Calculated properties

At the LDA level, monoclinic KNaNb2S6 (space group No. 8) shows a mean atomic volume of 21 Å³/atom.
According to r2SCAN, a tetragonal Cs2Rb2OAt2(100) slab (space group No. 139) (14.2 Å thick film) has an electron affinity (EA) of 1.6 eV.
According to r2SCAN, a tetragonal SnGe4(110) slab (space group No. 88) (H-capped slab of thickness 9.8 Å) has a calculated minimum direct band gap of 1.554 eV.
In experiments on Na3PS4 (P-421c), the band gap is 4.05 eV (powder, UV-vis diffuse reflectance). At the PBEsol level, Na3PS4 (space group Pmn21) shows a calculated band gap E_g of 2.8 eV.
At the HSE06 level, the neutral strontium vacancy (VSr) in cubic BaSr2O (space group No. 227) (32-atom supercell, elemental reference states) (remark: doubtful: it includes the strain energy of another functional's geometry) shows a defect formation enthalpy ΔH_f of -0.3 eV.
According to PBEsol, the neutral lanthanum vacancy (VLa) in tetragonal LaMn2BSi2 (space group No. 123) (24-atom supercell, elemental reference states) has a defect formation enthalpy ΔH_f of 4.2 eV.
According to HSE06+D3, monoclinic ZrSnSe4 (space group No. 13) has an avg. interlayer spacing of 6.393 angstrom.
At the PBEsol level, a neutral N vacancy (next to 3 Ge) in SnGe5N8 (space group I-4) (28-atom cell, from the pure elements) shows a defect formation enthalpy ΔH_f of 2.5 eV.
According to PBEsol, a tetragonal Fe5Co2Pt2Ni(110) slab (space group No. 99) (7.6 Å thick film) (remark: doubtful) has a spin polarization ratio near the Fermi energy of -50.54 %.
According to PET-OMat-S (machine-learned potential), platinum on the palladium site (PtPd) in tetragonal ZrPdIn5 (space group No. 123) (1 of 4 replaced) has a ΔE_sub of 0.0 eV.
At the r2SCAN level, a neutral H interstitial in TlGeVCl6 (space group P312) (27-atom cell) shows a calculated width of the largest electronic gap close to E_F of 1.293 eV and a calculated gap between the highest occupied and lowest unoccupied levels of 0.147 eV.
According to LDA, a sheet of Ga6Te5Se (remark: doubtful) has an electron affinity (EA) of 4.0 eV.
According to r2SCAN+SOC, gold on the nickel site (AuNi) in orthorhombic CaNiGa4 (space group No. 51) (1 of 4 replaced) has an electronic density of states near the Fermi level (within about 0.4 eV) of 0.318 states/eV per atom.
At the r2SCAN level, monoclinic Pb8Se3Te4S (space group No. 6) shows a mean separation ⟨d⟩ between tellurium and its 6 closest neighbors of 3.223 angstrom and a mean separation ⟨d⟩ between sulfur and its 6 closest neighbors of 3.101 angstrom.
According to r2SCAN, the neutral magnesium vacancy (VMg) in orthorhombic BaMg2S3 (space group No. 71) (30-atom supercell, elemental reference states) has a defect formation enthalpy ΔH_f of 5.9 eV.
According to HLE16, a tetragonal caesium pertechnetate(001) slab (10.4 Å thick film) has an electron affinity (EA) of 5.6 eV.
According to r2SCAN, arsenic on the silicon site (AsSi) in orthorhombic Pt3Si (1 of 8 replaced) has an electronic density of states near the Fermi level (within about 0.4 eV) of 0.317 states/eV per atom.
At the PBEsol level, a neutral mercury interstitial (Hg(i)) in rhombohedral CdHg6Te7 (space group No. 160) (42 atoms per supercell) shows a maximum host-atom displacement of 0.341 angstrom.
According to PBEsol, Si substituting for Ga in Sc6InGa (space group P4/mmm) (1 in 4) has a ΔE_sub of -0.3 eV.
According to r2SCAN, a neutral argon interstitial defect (Ar(i)) in triclinic Zr3S (space group No. 1) (32 atoms per supercell) has an electronic density of states near the Fermi level (within about 0.4 eV) of 0.711 states/eV per atom.
According to r2SCAN+D3(BJ)-ATM, Sc4PdZnGa2 (space group R-3m) has an electronic density of states near the Fermi level (within about 0.2 eV) of 0.474 states/eV per atom.
According to r2SCAN, the neutral sulfur vacancy (VS) in rhombohedral Y8PSe4S3 (space group No. 166) (32 atoms per supercell) has an electronic density of states near the Fermi level (within about 0.4 eV) of 0.406 states/eV per atom.
According to SevenNet-l3i5 (machine-learned potential), Ba2Sr3Ta4O15 (space group P3m1) has a highest Γ-point phonon frequency of the simulation cell of 846.2 cm^-1.
According to r2SCAN+rVV10, LaCu2P2 (space group P-3m1) has an E_form of -0.8 eV per atom.
According to HSE06, lead on the scandium site (PbSc) (site 2 of 2) in rhombohedral yttrium orthoscandate (YScO3) (space group No. 146) (1 of 8 replaced) has a ΔE_sub of 7.8 eV.
At the DSH level, tetragonal Cs4KCuO2Te (space group No. 123) shows a calculated band gap E_g of 3.7 eV.
At the PBEsol level, the (100) surface of Ti2Pt (space group I4/mmm) (6.3 Å film) shows a calculated band gap E_g of 0.0 eV.
According to optB88-vdW, a (110) film of La2AgCu (~8 Å thick, outermost Ag replaced by Au) has an E_vac − E_F of 2.4 eV.
According to r2SCAN, tetragonal CuZrP2 (space group No. 129) has an a-axis length of 3.593 angstrom, a unit-cell edge length c of 9.338 angstrom, a density ρ of 5.969 g/cm3, a mean nearest-neighbour (NN) spacing of 2.517 angstrom and a minimum interatomic distance of 2.408 angstrom.
According to GW (G₀W₀@r2SCAN), tetragonal In2Ga2AlAs5 (space group No. 119) has a calculated width of the largest electronic gap close to E_F of 1.175 eV and a calculated gap between the highest occupied and lowest unoccupied levels of 1.175 eV.
According to r2SCAN, a (100) film of WPd3 (~9 Å thick ({0001} of the parent hexagonal lattice), outermost Pd replaced by Ni) has an electronic density of states near the Fermi level (within about 0.2 eV) of 0.827 states/eV per atom.
According to SevenNet-0 (machine-learned potential), hexagonal Mg2CoSn (space group No. 194) (remark: without LO-TO splitting) has a top zone-centre optical mode of 287 cm^-1.